Calculated properties

DFT-r2SCAN predicts that Cu4AuZn5 (P4/mmm) has a computed VBM–CBM gap of 0.00 eV.

DFT-r2SCAN predicts that Ba3EuNb2O9 (P-3m1) has a computed VBM–CBM gap of 0.00 eV.

GW (G0W0@r2SCAN) predicts that PdSe2 (P21/c) has a computed VBM–CBM gap of 0.93 eV. Experiment gives PdSe2 (Pbca) a band gap of 0.4 eV (thermal gap).

DFT-HSE06 predicts that Pd5PtAu2 (Pbam) has a computed VBM–CBM gap of 0.00 eV.

DFT-HSE06 gives Rb2ScSe3 (Cmcm) a computed VBM–CBM gap of 0.00 eV.

DFT-HSE06 predicts that BaSrPBr (R3m) has a computed VBM–CBM gap of 2.07 eV.

DFT-HSE06 gives K8I3BrCl4 (R-3m) a computed VBM–CBM gap of 5.03 eV.

DFT-HSE06 gives K4Ac3PuO8 (R-3m) a computed VBM–CBM gap of 2.38 eV.

r2SCAN+rVV10 predicts that Ce4ZnSe3 (Pm-3m) has a computed VBM–CBM gap of 0.00 eV.

DFT-HSE06 predicts that CaAg2NpCl8 (P2/m) has a computed VBM–CBM gap of 2.13 eV.

DFT-HSE06 gives YAgTeS (P21) a computed VBM–CBM gap of 1.46 eV.

DFT-HSE06 gives YAgNpS4 (Imma) a computed VBM–CBM gap of 2.39 eV.

DFT-r2SCAN predicts that Ba2AgAu4In3 (P-4m2) has a computed VBM–CBM gap of 0.00 eV.

DFT-r2SCAN gives Fe2Pd8Ag (C2/m) a computed VBM–CBM gap of 0.00 eV.

DFT-HSE06 predicts that LaPdP (I41md) has a computed VBM–CBM gap of 0.00 eV.

DFT-HSE06 gives orthorhombic BaNb2O6 (C2221) a computed VBM–CBM gap of 4.45 eV. In the lab, it shows a band gap of 3.77 eV (powder, diffuse reflectance).

DFT-HSE06 predicts that KZn2TlSb2 (P-3m1) has a computed VBM–CBM gap of 0.84 eV.

DFT-HSE06 predicts that CsMnHfS3 (Cmcm) has a computed VBM–CBM gap of 0.00 eV.

DFT-HSE06 predicts that NaZr2VF11 (C2/m) has a computed VBM–CBM gap of 3.16 eV.

DFT-HSE06 predicts that KRa4F10 (I4/m) has a computed VBM–CBM gap of 0.00 eV.

DFT-HSE06 gives CuNiCr4Se8 (F-43m) a computed VBM–CBM gap of 0.00 eV.

DFT-HSE06 predicts that MoO3 (Pc) has a computed VBM–CBM gap of 3.53 eV. In experiments on MoO3 (α, orthorhombic, Pnma), the optical gap is 3.1 eV (powder, 298 K, approximate, UV-Vis diffuse reflectance).

r2SCAN+U predicts that Sr3Hf2VO9 (C2/m) has a computed VBM–CBM gap of 1.14 eV.

DFT-HSE06 predicts that Na2SrHgBr6 (R3) has a computed VBM–CBM gap of 3.48 eV.